CuAgBr2 (P-4m2); HSE06 hybrid DFT; crystal density 5.088 g/cm3; average nearest-neighbor distance 2.549 Å; average distance from Cu to its 4 nearest neighbors 2.494 Å; average distance from Ag to its 4 nearest neighbors 2.714 Å
tungsten gold tin carbide (W4AuSnC2) (No. 187); PET-OMAD-S (machine-learned potential) (remark: without LO-TO splitting); ω_max(Γ) 680 cm⁻¹
ordered Sb2Te2Se0.5S0.5 (No. 10); r2SCAN+rVV10 (remark: doubtful: the gap is so narrow that the bands may be inverted); hole eff. mass (directional harmonic avg.) 0.092 m_0
CsRbAuI (F-43m); PET-MAD-S 1.6+D3(BJ) (machine-learned potential); compression modulus 15 GPa
Y-Cu-Al compound YCuAl (No. 189); HSE03+SOC; DOS within ~0.2 eV of EF 0.419 states/eV per atom
A15 V3Si (Pm-3n); HSE06 hybrid DFT; DOS within ~0.2 eV of EF 1.052 states/eV per atom
Cd2Sn2BiAs3 (C2); r2SCAN meta-GGA; cell length a 13.82 Å; b-axis length 6.238 Å; length of lattice vector c 6.343 Å; crystal density 6.092 g/cm3; average nearest-neighbor distance 2.674 Å; β (conventional cell) 116.7 deg
CNH6F (No. 160), +1.5% biaxial strain in (0001), no Poisson relaxation; TM; calculated lowest direct band-gap energy E_dir 6.343 eV
ordered In0.25Al0.75P0.75Sb0.25 (No. 25); SG4; hole eff. mass (directional harmonic avg.) 0.256 m_0; isotropic shear modulus μ (Hill approximation) 35.30 GPa; Young's modulus E in the Hill approximation 91.24 GPa; VRH Poisson's ratio 0.292; Vickers hardness (empirical model) 5.330 GPa
Pt5Cu (P4/mmm); r2SCAN meta-GGA; cell volume per atom 14.7 Å3/atom
Cu2TeF6 (No. 148); r2SCAN+D3(BJ); calculated band gap 0.53 eV
RbCu2AgTeSe (Cm); DFT-LDA; polycrystalline longitudinal sound velocity 2.629 km/s; polycrystalline transverse sound velocity 1.478 km/s; elastic Debye temperature θD 162.1 K
Pb3GeS4 (No. 166); HSEsol+SOC; calculated band gap 0.21 eV
SnGe6S3Te4 (No. 8); DFT (PBEsol) (remark: doubtful: the gap is so narrow that the bands may be crossed or inverted); calculated band gap 0.14 eV
NaInGa2S4 (I4/m); DFT (PBEsol) (remark: doubtful: the cell and its end members may not have kept one structure); enthalpy of mixing ΔH_mix from the I4/mcm end members InGaS2 and NaGaS2 81.45 meV atom⁻¹
Ca-Mg-Cd compound CaMg2Cd2 (No. 139); TM; cell volume per atom 24.9 Å3/atom
Mg2Hg2ZnS5 (R3m), -2.25% biaxial strain in the (11-20) plane; MACE-MPA-0 (machine-learned potential); cell volume per atom 23.6 Å3/atom
magnesium hexafluorozirconate (No. 148); TM (remark: doubtful: it relaxed to a cell whose proportions differ from the given one's by over 8%); cell volume per atom 13.2 Å3/atom
In4AlNSb4 (R3m); HSEsol; DOS within ~0.2 eV of EF 0.110 states/eV per atom
Mg2Si2P3Bi (C2); DFT (PBEsol); cell volume per atom 23.0 Å3/atom
rock-salt InAs (Fm-3m); r2SCAN+D3(BJ); calculated band gap 0.00 eV [measured: InAs (F-43m): band gap = 0.36 eV]
ordered In0.5Ga0.5S0.75Se0.25 (No. 160); HLE16; hole eff. mass (directional harmonic avg.) 0.778 m_0
Ba-Pd-Ag-Ga compound BaPdAgGa (No. 160); MACE-MPA-0 (machine-learned potential); min. optical phonon freq. at Γ (imag. as negative) 46.66 cm⁻¹
In2BaCl2Br2 (No. 12), lattice parameters set to In2PbCl2Br2 values; rVV10 (remark: without LO-TO splitting); ω_max(Γ) 205 cm⁻¹